Q: What does Tersoff (force field) give for Ge3Si (No. 115)?
A: The volume is 22 Å³/atom.

Q: What does r²SCAN give for beta-Sn (I41/amd) (at 3 GPa)?
A: The volume is 26 Å³/atom.
Experiment gives Sn (I41/amd) at ambient pressure a volume of 27.05 Å³/atom (diffraction).

Q: What does PBEsol give for Cd2BeSe3 (No. 119)?
A: The volume is 24 Å³/atom.

Q: What does PBEsol give for TiSiRu2 (P4/mmm)?
A: The volume is 13 Å³/atom.

Task: estimate the PBEsol result for rock-salt CaSe (+0.75% uniaxial deformation along [001]).
Answer: volume 25 Å³/atom

Q: What does r²SCAN give for In3BN4 (R-3m)?
A: The volume is 11 Å³/atom.

Q: What does PBE+D3 give for LiF (No. 225) (at a pressure of 6 GPa)?
A: The volume is 8 Å³/atom.
Experiment gives LiF (Fm-3m) at ambient pressure a volume of 8.17 Å³/atom (diffraction).

Q: What does MACE-MPA-0 (machine-learned potential) give for γ-TiCu (No. 129)?
A: The volume is 14 Å³/atom.
As measured, TiCu (P4/nmm) has a volume of 14.22 Å³/atom (diffraction).